Computed values

1. C15 MgZn2 (space group Fd-3m): PBEsol density of states within about 0.2 eV of the Fermi energy 0.246 states/eV per atom
2. TaSbS5 (space group I4mm): MACE-MPA-0 (machine-learned potential) (remark: without LO-TO splitting) highest optical phonon frequency at Γ 443 1/cm
3. cubic MoC (molybdenum monocarbide) (space group #216): PET-MAD-S 1.6 (machine-learned potential) (remark: without LO-TO splitting) highest optical phonon frequency at Γ 522 1/cm
4. Ir3Ge7 (space group Im-3m), +0.5% uniaxial strain along [001]: r2SCAN density of states within about 0.4 eV of the Fermi energy 0.167 states/eV per atom, strain energy 0.276 meV per atom, σ (uniaxial, tension positive) 1.224 GPa
5. Rb2MnTe2 (space group Ibam), +1.5% shear strain between [001] and [100]: MACE-MPA-0 (machine-learned potential) strain energy 0.256 meV per atom, tangential stress 0.133 GPa
6. hexagonal ordered W₀.₇₅Mo₀.₂₅Te₂ (space group #187), +3% biaxial strain in the (0001) plane: vdW-DF-cx hole effective mass (harmonic mean over directions) 1.059 m_e
7. AlB2-type TiB2 (space group P6/mmm): LDA volume per atom 8.2 Å3/atom [experiment: volume 8.55 Å³/atom (diffraction)]
8. L10 NiFe (space group #123): BLYP calculated band gap 0.00 eV